Computed values

orthorhombic rhodium cadmium germanide Rh3Cd2Ge [Cmmm] / r2SCAN meta-GGA / V/N 15.4 Å^3/atom
Os2AgGaAl2 [P4mm] / r2SCAN meta-GGA / V/N 14.4 Å^3/atom
V4ZnGe2Si [I4/mcm] / r2SCAN meta-GGA / V/N 13.8 Å^3/atom
rhombohedral lanthanum zinc titanium oxide La2ZnTiO6 [R-3] / r2SCAN meta-GGA / V/N 12.3 Å^3/atom [experimental value: La2ZnTiO6 (P21/c): volume 12.33 Å³/atom (diffraction)]
ErNiSb [P4/nmm] / r2SCAN meta-GGA / V/N 20.3 Å^3/atom [experimental value: ErNiSb (F-43m): volume 20.55 Å³/atom (diffraction)]
tetragonal Rh-Ir-Au compound Rh4Ir5Au [P4mm] / GGA-PBEsol / V/N 14.1 Å^3/atom
tetragonal Cl2 N2 Nb1 Y1 [I4mm] / r2SCAN+D4 / V/N 19.5 Å^3/atom
orthorhombic copper rhodium tin sulfide CuRhSnS4 [Imma] / r2SCAN meta-GGA / V/N 18.7 Å^3/atom
Li2LaGaS4 [I-42m] / HSE06 hybrid DFT / V/N 19.9 Å^3/atom
Rh7Ga8H [P4mm], no spin / r2SCAN meta-GGA / V/N 13.4 Å^3/atom
monoclinic barium copper nickel nitride Ba2CuNiN2 [P21/m], non-spin-polarized / r2SCAN meta-GGA / V/N 20.6 Å^3/atom
orthorhombic calcium gallium oxide CaGa2O4 [Cmcm] / r2SCAN meta-GGA / V/N 10.3 Å^3/atom [experimental value: CaGa2O4 (P21/c): volume 13.29 Å³/atom (diffraction)]
tetragonal Nb-Co-Ga compound NbCoGa5 [P4/mmm] / r2SCAN meta-GGA / V/N 15.2 Å^3/atom
NaCl-type SrO / r2SCAN meta-GGA / V/N 17.2 Å^3/atom [experimental value: volume 17.01 Å³/atom (diffraction)]
trigonal cesium cerium arsenide CsCe2As3 [P-3m1] / r2SCAN+rVV10 / V/N 31.2 Å^3/atom
orthorhombic scandium iron silicide ScFeSi [Pnma], non-spin-polarized / r2SCAN meta-GGA / V/N 14.5 Å^3/atom
BaAuGe3 [I4mm] / r2SCAN+rVV10 / V/N 22.4 Å^3/atom
orthorhombic Ca-Pd-Cd compound CaPdCd [Pnma] / r2SCAN meta-GGA / V/N 22.3 Å^3/atom
trigonal cesium scandium vanadium oxide Cs3ScV2O8 [P-3m1] / r2SCAN meta-GGA / V/N 18.1 Å^3/atom
tetragonal ordered Cs1.5Na0.5WO4 [P-4] / r2SCAN meta-GGA / V/N 25.7 Å^3/atom
LiMgI3 [C2/m] / r2SCAN+rVV10 / V/N 31.6 Å^3/atom
monoclinic Lu1 O6 Sb1 Sn1 [P21/c] / r2SCAN meta-GGA / V/N 12.3 Å^3/atom
zircon-type HoAsO4 / r2SCAN meta-GGA / V/N 12.9 Å^3/atom
Zn2ScO2N [P-3m1] / r2SCAN meta-GGA / V/N 11.8 Å^3/atom
orthorhombic actinium platinum silicide AcPt2Si [Cmcm] / r2SCAN meta-GGA / V/N 21.1 Å^3/atom
Al4CON2 [I-4] / HSE06 hybrid DFT / V/N 10.8 Å^3/atom
RhCu7 [Fm-3m] / r2SCAN meta-GGA / V/N 11.8 Å^3/atom
trigonal C1 Nb2 Se2 [P-3m1] / r2SCAN+rVV10 / V/N 17.4 Å^3/atom
orthorhombic strontium copper nickel nitride Sr2CuNiN2 [Pmmm] / r2SCAN meta-GGA / V/N 16.9 Å^3/atom
tetragonal Sm-Pd-Ag compound SmPdAg2 [P4/mmm] / r2SCAN meta-GGA / V/N 20.1 Å^3/atom
tetragonal terbium nickel iridium arsenide Tb2Ni2Ir2As3 [I-4m2] / r2SCAN meta-GGA / V/N 17.3 Å^3/atom
beta-Li3N / r2SCAN meta-GGA / V/N 8.4 Å^3/atom [experimental value: Li3N (P6/mmm): volume 11.36 Å³/atom (diffraction)]